At the SCAN level, GaAl₄P₂As₃ [R3m, rhombohedral] shows a calculated smallest direct gap of 1.852 eV. According to r2SCAN+D3(BJ), Ga₂TeS [P6₃mc, hexagonal] (under an applied pressure of 1 GPa) has a calculated smallest direct gap of 1.037 eV. According to DFT-PBEsol, MgHg₂Zn₃Te₆ [P3m1, trigonal] (uniaxial [0001] strain of -2.4%) has a calculated smallest direct gap of 0.387 eV. At the r2SCAN+D4 level, CaZn2O3 [P63mc] shows a calculated smallest direct gap of 1.742 eV. According to hybrid DFT (HSE06), CsPbO₆I [P312, trigonal] (under an applied pressure of 10 GPa) has a calculated smallest direct gap of 3.461 eV. In experiments on unstrained BeTe (F-43m), the smallest direct gap is 4.1 eV (298 K). According to SCAN+rVV10, wurtzite beryllium telluride (ε_biax = +2.4% in the (0001) plane) has a calculated smallest direct gap of 2.799 eV. Experiment gives unstrained HgTe (F-43m) a band gap of 0.0 eV (300 K). According to DD-r2SCANH, cinnabar mercury(II) telluride (ε_biax = -2% in the (112̄0) plane) has a calculated smallest direct gap of 1.226 eV. At the hybrid DFT (HSE06) level, alpha-NaFeO2-type SrHfN₂ shows a calculated smallest direct gap of 1.845 eV. At the DFT (r2SCAN) level, MgZn5O6 [P-3m1] (at 12 GPa) shows a calculated smallest direct gap of 2.278 eV. At the hybrid DFT (HSE06) level, Sr₃Ca₃SnS₈ [R3̄m, rhombohedral] (uniaxial [112̄0] strain of +3%) shows a calculated smallest direct gap of 2.029 eV. According to DFT (LDA), Li₂Nb₂Se₃O [P3m1, trigonal] has a calculated smallest direct gap of 1.343 eV. At the hybrid DFT (HSE06) level, MgCd3S2Te2 [Fmm2] shows a calculated smallest direct gap of 1.704 eV. In experiments on unstrained GaS (P63/mmc), the smallest direct gap is 2.79 eV (powder, diffuse reflectance). According to rMGGAC, gallium monosulfide (GaS) [Pnnm, orthorhombic] (ε = +2% along [100], all other strain components zero) (remark: doubtful: the run may have ended in a false, metastable or unconverged electronic or spin state) has a calculated smallest direct gap of 2.771 eV. According to DFT (r2SCAN), Y₂GeMoO₈ [I4̄, tetragonal] has a calculated smallest direct gap of 2.946 eV. At the r2SCAN+D3(BJ) level, selenium disulphide (SeS₂) [C2, monoclinic] (uniaxial [010] strain of +0.5%) shows a calculated smallest direct gap of 2.092 eV. When unstrained Zn2SiO4 (willemite, R-3) is measured, the band gap is 5.4 eV. According to hybrid DFT (HSE06), zinc orthosilicate (Zn₂SiO₄) [I4̄2m, tetragonal] (uniaxial [001] strain of -0.5%) has a calculated smallest direct gap of 5.152 eV.